Simulation summary

Experiment gives Si0.8Ge0.2 (alloy, amorphous) an optical gap of 1.62 eV (film, hydrogenated (a-Si1-xGex:H), glow discharge).
Q: What does DFT (PBEsol) give for GeSi4 in R3m (+3% uniaxial strain along [11-20], other dimensions held)?
A: The theoretical band gap is 0.24 eV.

Task: estimate the DFT (PBE) result for ScInSi2O7 in C2.
Answer: theoretical band gap 3.36 eV

Q: What does DFT (PBEsol) give for Ga3Al3P4As2 in Pmm2, no. 25 (-1% [010] uniaxial strain)?
A: The theoretical band gap is 1.16 eV.

Task: estimate the PBE+D4 result for Cd6Hg2MgZnTe10 in Pm, no. 6 (ε_biax = +1% in the (001) plane).
Answer: theoretical band gap 0.22 eV

Task: estimate the DFT (PBE) result for YSc2In2N5 in R3m, no. 160 (uniaxial strain ∥ [11-20]: +1.5%, transverse dimensions constant).
Answer: theoretical band gap 1.25 eV

Experiment gives unstrained GaAs0.6P0.4 (alloy, F-43m) a band gap of 1.91 eV (300 K).
Task: estimate the DFT (PBEsol) result for Ga5P2As3 in Imm2 (+1% uniaxial strain along [010]).
Answer: theoretical band gap 0.86 eV

Task: estimate the DFT (PBE) result for WMo5 in P4/mmm, no. 123.
Answer: theoretical band gap 0.00 eV

Q: What does DFT (PBEsol) give for NbZrSi2O8 in I-4m2, no. 119 (+2.4% [001] uniaxial strain)?
A: The theoretical band gap is 0.00 eV.

Q: What does hybrid DFT (HSE06) give for Sc3Y2GaN6 in R3, no. 146?
A: The theoretical band gap is 2.42 eV.

Task: estimate the hybrid DFT (HSE06) result for GaIn5N6 in P3m1.
Answer: theoretical band gap 0.89 eV

Q: What does PBE0 give for In3AsSb2 in I-4m2, no. 119 (remark: doubtful: the run may have ended in a false, metastable or unconverged electronic or spin state)?
A: The theoretical band gap is 0.33 eV.

Task: estimate the DFT (r2SCAN) result for Ag3Ni2In in P-6m2, no. 187 ((0001) plane strained biaxially by +2%, remaining dimensions unchanged).
Answer: theoretical band gap 0.00 eV

Q: What does SCAN give for LuGaO3 in P6_3/mmc, no. 194 (cell parameters taken from LuAlO3)?
A: The theoretical band gap is 3.16 eV.

Q: What does DFT (PBEsol) give for Mg3Y2As4 in P-43m, no. 215?
A: The theoretical band gap is 1.25 eV.

Q: What does hybrid DFT (HSE06) give for RuFeTe2Se2 in P2/m, no. 10 (ε_biax = +1% in the (100) plane) (remark: doubtful)?
A: The theoretical band gap is 0.67 eV.

Q: What does GLLB-SC give for a sheet of HgI2 (mercury(II) iodide)?
A: The theoretical band gap is 3.23 eV.

Task: estimate the DFT (PBEsol) result for Ga2OTeI2 in Pmm2, no. 25 (cell parameters taken from Cr2OTeI2).
Answer: theoretical band gap 0.00 eV

Q: What does LAK give for Ga2Al2N3Sb in Pm, no. 6 (ε_biax = -2.25% in the (001) plane)?
A: The theoretical band gap is 0.00 eV.

Task: estimate the LDA (VWN) result for Au7Ag3Sn2Bi3 in P3m1, no. 156 (under 3 GPa).
Answer: theoretical band gap 0.00 eV

When WRh (phase not stated) is measured, the band gap is 0 eV (a metal, no gap).
Task: estimate the DFT-LDA result for WRh in P-6m2, no. 187.
Answer: theoretical band gap 0.00 eV

Task: estimate the hybrid DFT (HSE06) result for InAlSb2 in I-42d, no. 122 (ε_biax = +1% in the (001) plane).
Answer: theoretical band gap 1.09 eV

Task: estimate the hybrid DFT (HSE06) result for LaLuY2O6 in Pm, no. 6 (uniaxial strain ∥ [010]: -3%, transverse dimensions constant).
Answer: theoretical band gap 5.41 eV

Task: estimate the DFT (PBEsol) result for MnPtNi6 in Fm-3m, no. 225 ((111) plane strained biaxially by +2.4%, remaining dimensions unchanged).
Answer: theoretical band gap 0.00 eV

Q: What does DFT-LDA give for In3GaAs2P2 in R3m, no. 160?
A: The theoretical band gap is 0.00 eV.

Q: What does HSE03 give for a sheet of PbSe?
A: The theoretical band gap is 1.56 eV.

Task: estimate the DFT-LDA result for AlB2Sb3 in P3m1.
Answer: theoretical band gap 0.00 eV

When Mg0.25Zn0.75O (alloy, wurtzite, P63mc) is measured, the band gap is 3.8 eV (film, 300 K, optical absorption).
Task: estimate the DFT (r2SCAN) result for MgZn3O4 in Amm2, no. 38 (uniaxial strain ∥ [010]: -2.4%, transverse dimensions constant).
Answer: theoretical band gap 1.74 eV

Q: What does DFT (PBEsol) give for Pb2ZrTiO6 (lead zirconate titanate 50/50) in P4mm, no. 99 (ε_biax = +1.2% in the (110) plane)?
A: The theoretical band gap is 1.67 eV.

As measured, Si0.5Ge0.5 (alloy, amorphous) has an optical gap of 1.45 eV (film, hydrogenated a-Si,Ge:H, about 50 at.% Ge, glow discharge, Tauc plot).
Task: estimate the HSE03 result for SiGe in R-3m, no. 166.
Answer: theoretical band gap 0.85 eV

Task: estimate the DFT-LDA result for tetragonal γ-lithium metaaluminate.
Answer: theoretical band gap 4.83 eV

Task: estimate the MS2 result for Cd2SSe in P-4m2, no. 115 (+1% [100] uniaxial strain).
Answer: theoretical band gap 1.02 eV

Task: estimate the HSE06@PBE result for In3Ga2AlP6 in P3m1 (-1.2% biaxial strain in the (0001) plane).
Answer: theoretical band gap 1.65 eV